{"formula": "monoclinic strontium vanadium oxide (SrVO2)", "sg": "C2/m", "xc": "r2SCAN", "net magnetization [μ_B/atom]": 0.00}
{"formula": "rhombohedral manganese copper fluoride (MnCuF6)", "sg": "R-3", "case": "using the MnAgF6 cell parameters", "xc": "r2SCAN", "net magnetization [μ_B/atom]": 0.50}
{"formula": "L12 FePd3", "expt.": "saturation moment per atom = 1.09 μB (experimental moment per formula unit)", "xc": "MVS", "net magnetization [μ_B/atom]": 1.10}
{"formula": "W3VN4", "sg": "P3m1", "xc": "HSE06", "net magnetization [μ_B/atom]": 0.13}
{"formula": "tetragonal Sr2Fe2OS2H2", "sg": "I4/mmm", "case": "using the Sr2Fe2OS2F2 cell parameters", "xc": "PBEsol", "net magnetization [μ_B/atom]": 0.77}
{"formula": "tetragonal Ta-Ir-Co-Ni compound TaIrCoNi", "sg": "I-4m2", "xc": "HSE06", "net magnetization [μ_B/atom]": 0.50}
{"formula": "tetragonal MnS (manganese sulfide)", "sg": "I-4m2", "xc": "r²SCAN+SOC", "net magnetization [μ_B/atom]": 0.00}
{"formula": "Re2CoGa", "sg": "F-43m", "case": "on the lattice of Mn2CoGa", "xc": "PBEsol+SOC", "net magnetization [μ_B/atom]": 0.40}
{"formula": "orthorhombic Zr2MnTi3Nb3Au3", "sg": "Cmm2", "xc": "PBEsol", "net magnetization [μ_B/atom]": 0.12}
{"formula": "cubic La3EuPo4", "sg": "Pm-3m", "xc": "r2SCAN", "net magnetization [μ_B/atom]": 0.91}
{"formula": "cubic Mn-Ga compound MnGa4", "sg": "Im-3m", "case": "(001) biaxial strain, ε = -1%", "xc": "r2SCAN", "net magnetization [μ_B/atom]": 0.00}
{"formula": "TiVCo2Bi2", "sg": "P-4m2", "xc": "PBEsol", "net magnetization [μ_B/atom]": 0.17}
{"formula": "Ni3Ga", "sg": "Pm-3m", "expt.": "Ni3Ga (Pm-3m): saturation moment per atom = 0.029 μB (doped with 0.1 at.% Fe; printed per Fe atom, magnetization)", "xc": "HSEsol", "net magnetization [μ_B/atom]": 0.29}
{"formula": "monoclinic zirconium vanadium tungsten nitride (Zr4VWN6)", "sg": "C2/m", "xc": "r²SCAN+rVV10", "remark": "not the ground state", "net magnetization [μ_B/atom]": 0.20}
{"formula": "tetragonal Mn-Fe-Zn compound MnFeZn4", "sg": "P4/mmm", "xc": "r2SCAN", "net magnetization [μ_B/atom]": 1.08}
{"formula": "rhombohedral NiCN2 (nickel carbodiimide)", "sg": "R-3m", "case": "(0001) biaxial strain, ε = -4.5%", "xc": "HSE06", "net magnetization [μ_B/atom]": 0.00}
{"formula": "cubic lanthanum ferrite", "sg": "Pm-3m", "expt.": "LaFeO3 (orthorhombic perovskite, Pnma): saturation moment per atom = 0.0088 μB (single crystal, in a saturating field, weak ferromagnetic moment of canted antiferromagnet)", "xc": "LDA", "net magnetization [μ_B/atom]": 0.57}
{"formula": "monoclinic CoFBr", "sg": "P21/m", "xc": "LDA", "net magnetization [μ_B/atom]": 1.00}
{"formula": "orthorhombic CuSiO3 (copper metasilicate)", "sg": "Pmma", "xc": "PBEsol+SOC", "remark": "not the ground state", "net magnetization [μ_B/atom]": 0.20}
{"formula": "trigonal PbRuTeO6", "sg": "P312", "xc": "r²SCAN+SOC", "net magnetization [μ_B/atom]": 0.22}
{"formula": "cubic Pt-Mn compound PtMn", "sg": "Pm-3m", "xc": "BEEF-vdW", "remark": "not the ground state", "net magnetization [μ_B/atom]": 2.27}
{"formula": "orthorhombic Ru-Co-Al compound RuCoAl", "sg": "Cmcm", "case": "(001) biaxial strain, ε = +0.8%", "xc": "PBEsol", "net magnetization [μ_B/atom]": 0.65}
{"formula": "tetragonal Sr2MnSeO6", "sg": "I4/m", "xc": "HSE06", "remark": "not the ground state", "net magnetization [μ_B/atom]": 0.30}
{"formula": "monoclinic MnTa2O6 (manganese tantalate)", "sg": "C2/m", "xc": "r2SCAN", "net magnetization [μ_B/atom]": 0.56}